Calculated properties

At the HSE06 level, Ca3Zn3BiAs2H3 [No. 146] shows a calculated band gap of 1.8 eV.
At the r²SCAN+rVV10 level, Mo2SSe3 [No. 12] shows a calculated band gap of 0.0 eV.
At the HSE06 level, Eu4O4SeS [No. 12] (remark: doubtful) shows a calculated band gap of 1.3 eV.
According to r²SCAN+rVV10, CaAu2Si2 [No. 69] has a calculated band gap of 0.0 eV.
According to MGGAC, InAl4P3As2 [R3m] has a calculated band gap of 2.0 eV.
At the DD-RSH-CAM level, Ti4Pt4Pb3Si [No. 38] (fixed Ti4Pt4Ge3Si cell) shows a calculated band gap of 0.9 eV.
According to HSE06, Mg2CdHgSe4 [No. 6] has a calculated band gap of 1.7 eV.
Measurements on RbLaS2 (R-3m) find a band gap of 3.84 eV (doped, band edge in photoluminescence excitation). At the r²SCANh level, RbLaS2 [No. 160] (fixed CsLaS2 cell) shows a calculated band gap of 3.7 eV.
At the LDA level, MgSn3O4 [No. 25] shows a calculated band gap of 0.3 eV.
At the HSE06 level, HfMo2Si6 [No. 21] shows a calculated band gap of 0.0 eV.
At the PBEsol level, LiMgGaO3 [No. 44] shows a calculated band gap of 3.4 eV.
Experimentally, ZrO2 (phase not stated) has a band gap of 5.8 eV (gate oxide). At the r2SCAN level, ZrO2 [C2/m] shows a calculated band gap of 4.6 eV.
Experiment gives SnS2 (P63mc) a band gap of 2.22 eV (4-layer polytype, optical absorption). According to HSE06+D3(BJ), 4H-stannic sulfide [No. 186] has a calculated band gap of 2.2 eV.
Measurements on ZrSe3 (P21/m) find an optical gap of 1.25 eV (ZrSe3 type). According to HSE06+D3(BJ), zirconium triselenide (ZrSe3) [No. 11] has a calculated band gap of 0.7 eV.
Measurements on ZrSiO4 (I41/amd) find a band gap of 7.1 eV (estimate from synchrotron-excited luminescence spectra). According to AK13, zirconium(IV) silicate (ZrSiO4) [No. 119] has a calculated band gap of 3.4 eV.
At the PBEsol level, CsMgAgTe2 [No. 119] shows a calculated band gap of 1.6 eV.